compound	space group	case	experiment	functional	result
Ta2VRe2	P4/mmm	-	-	r2SCAN meta-GGA	density 16.73 g/cm^3; E_compound − E_competing phases 20 meV/atom; cohesive energy per atom 7.48 eV per atom; D(EF) 0.28 per eV per atom
K3Ni2SbO6	P6_3/mcm	-	-	HSE06 hybrid DFT	highest zone-centre vibrational wavenumber from HSE06, excluding the LO shift 633 cm⁻¹; Raman scattering efficiency of the strongest peak above 50 cm⁻¹ (HSE06) 112.0 10⁻⁹ per cm and steradian; HSE06 Raman efficiency summed over all non-longitudinal modes above 50 cm⁻¹ 143.9 10⁻⁹ per cm and steradian; strongest-peak-to-total Raman area ratio A_peak/A_total (HSE06) 78 %; ω of the strongest Raman mode in HSE06 629 cm⁻¹
K2NiO2	Pa-3	-	-	r2SCAN+U	density 2.38 g/cm^3; E_compound − E_competing phases 104 meV/atom
beryllium diphosphide (BeP2)	P4_2/ncm	-	BeP2 (phase not stated): density 2.49 g/cm³	HSE06 hybrid DFT	theoretical Eg (direct) 1.21 eV; density 2.42 g/cm^3
Zn4BeS5	I-4m2	-	-	HSE06 hybrid DFT	average volume per atom 18.8 Å3/atom
BaLu2S4	Pnma	-	-	r2SCAN meta-GGA	incompressibility 68 GPa
HfSnO3(11-20) surface	R3m	-	-	r2SCAN meta-GGA	surface energy per unit area 0.91 J/m^2
AgInAl4Te8	C2	-	-	r2SCAN's bands fitted to HSE06's (with spin-orbit coupling)	E_CBM − E_VBM of the bands used (HSE06+SOC) 1.06 eV
Cu2SCl(102) surface	I-42d	-	-	r2SCAN meta-GGA	vacuum work function 5.77 eV
Zn3Ru8Te19	Pmn2_1	-	-	r2SCAN+rVV10	shear elastic modulus 61 GPa; modulus of elasticity in tension 151 GPa
MoTc	Pm-3m	-	-	r2SCAN meta-GGA	average volume per atom 15.0 Å3/atom
HfSnSe3	Pnma	-	-	r2SCAN+rVV10	formation enthalpy -1.12 eV per atom
YCoN(001) surface	P4_2/mmc	-	-	r2SCAN meta-GGA	vacuum work function 2.59 eV
AuRhS2	Pmmm	-	-	r2SCAN meta-GGA	formation enthalpy -0.24 eV per atom
CuMg2AlTe4	I-42m	-	-	r2SCAN+rVV10	average volume per atom 30.1 Å3/atom
Ag2MgGeTe4	I-42m	temperature: 300, bands: hse06, carriers: holes, doping: 19	-	r2SCAN's bands fitted to HSE06's (with spin-orbit coupling)	E_CBM − E_VBM of the bands used (HSE06+SOC) 0.60 eV
orthorhombic palladium disulfide	-	-	band gap 0.7 eV	HSE06 hybrid DFT	theoretical Eg 0.86 eV
BaLaO2	R-3m	-	-	Meep, on r2SCAN	dense L/S contrast of the mask 99.8 %; mask-induced best-focus difference between two pitches 15.2 nm
ordered Cu2Ga2.5Al0.5	P-3m1	-	-	r2SCAN meta-GGA	transport spin polarisation Pt (negative for minority spin) 0.00 %; smallest principal plasma frequency 7.05 eV; plasma frequency maximized over polarization directions 7.28 eV; ρ × λ 9.6 10⁻¹⁶ Ω m²; minimum ρλ over the transport axes 9.5 10⁻¹⁶ Ω m²; resistivity × electron MFP, worst axis 9.8 10⁻¹⁶ Ω m²
ordered MgHf0.5Ti0.5O3	R3	-	-	r2SCAN meta-GGA	density 5.69 g/cm^3; E_compound − E_competing phases 33 meV/atom; cohesive energy per atom 6.47 eV per atom
BiInSi2Te6	R3	temperature: 300	-	r2SCAN+rVV10	max. principal κL (300 K, BTE, r2SCAN) 2.22 W/m-K; isotopically pure average lattice thermal conductivity at room temperature (r2SCAN, BTE) 1.75 W/m-K; four-phonon scattering rate of heat-carrying phonons normalized to their total rate at room temperature (Boltzmann equation, r2SCAN functional) 6.0 %; phonon mean free path at 50% cumulative lattice thermal conductivity at room temperature (BTE, r2SCAN) 54.3 nm; aa component of the lattice thermal conductivity tensor at room temperature (BTE with r2SCAN force constants) 2.22 W/m-K; κL along b at room temperature (r2SCAN, phonon BTE) 2.22 W/m-K
Cs4HgGa12Sb6P4	R3	-	-	r2SCAN meta-GGA	incompressibility 46 GPa
Ru4Si3	Pnma	-	-	r2SCAN meta-GGA	shear elastic modulus 115 GPa; modulus of elasticity in tension 301 GPa
CsIn(TeO3)BrCl	P21/c	-	-	HSE06 hybrid DFT	theoretical Eg 4.77 eV